Simulation summary

Fe3Pt (P4/mmm, no. 123); DFT (LDA); density of states N(E) averaged over approximately EF ± 0.2 eV: 1.079 states/eV per atom; average vF: 2.405 10⁵ m/s; spin polarization near EF: -45.85 %; largest atomic spin magnetic moment: 2.697 μ_B; relative energy vs. the P2/m polymorph: -29.63 meV atom⁻¹ [experiment: Fe3Pt (Cu3Au type, Pm-3m): ordered moment = 2.7 μB (for Fe, 4.2 K, atomically ordered)]
Ag6TaNbS8 (P-4m2); MACE-MPA-0 (machine-learned potential); Voigt–Reuss–Hill shear modulus: 10.34 GPa; VRH Young's modulus: 26.60 GPa; c11: 33.87 GPa; c12: 19.43 GPa; c13: 9.17 GPa; c33: 43.75 GPa
Cd3SbCl3 (Pm, no. 6); PBEsol+D3(BJ); electron band mass: 0.18 m_e
BaV3O8 (P2_1/m, no. 11); DFT-PBEsol; magnetic moment per atom: 0.1 μB/atom
monoclinic yttrium niobate; DFT-r2SCAN; V/N: 12 Å3/atom [experiment: volume = 12.22 Å³/atom (diffraction)]
HfZrNi4 (P-3m1, no. 164); HISS; V/N: 14 Å3/atom
platinum diselenide (P6_3/mmc, no. 194); DFT (LDA) (remark: doubtful: it includes the strain energy of another functional's geometry); E_form: 0.0 eV per atom
post-perovskite aluminum oxide, at 4.5 GPa; DFT-r2SCAN; calculated lowest direct bandgap: 5.819 eV [experiment: Al2O3 (hR10, R-3c) at ambient pressure: band gap = 8.7 eV (ceramic, >99% purity)]
cubic mercuric telluride (F-43m, no. 216); WC (remark: doubtful: it includes the strain energy of another functional's geometry); relative energy vs. the P42/mnm polymorph: -42.93 meV atom⁻¹
W6Si3C2N (P2), +1% biaxial strain in the (001) plane; DFT-r2SCAN; a: 4.160 Å; lattice parameter b: 6.199 Å; c-axis lattice parameter: 6.333 Å; volumetric mass density: 12.88 g cm⁻³; ⟨dNN⟩: 2.276 Å; shortest C–X distance (X in the first shell): 2.173 Å
C14H4S12 (P2_1, no. 4), -1.6% uniaxial strain along [100]; r2SCAN+D3(BJ) (remark: doubtful: the cell isn't fully relaxed); strain energy: 0.324 meV atom⁻¹; σ (uniaxial, tension positive): -0.489 GPa
Cd5S4Te (I-4, no. 82); DFT (LDA); hole eff. mass (directional harmonic avg.): 0.247 m_e
FeAuSb4 (P2/m, no. 10); SevenNet-l3i5 (machine-learned potential); E_form: -0.1 eV per atom
VPt3 (I4/mmm, no. 139), on the lattice of VAg3; HISS; magnetic moment per atom: 0.3 μB/atom [experiment: unstrained VPt3 (I4/mmm): saturation moment per atom = 0.025 μB (4.2 K, high-field magnetization to 150 kOe)]
Ag3AuHg2O8 (P-1, no. 2), +2% uniaxial strain along [100]; DFT-r2SCAN; V/N: 13 Å3/atom
PbSi5Ge6 (C222, no. 21); PET-OMat-S (machine-learned potential); V/N: 23 Å3/atom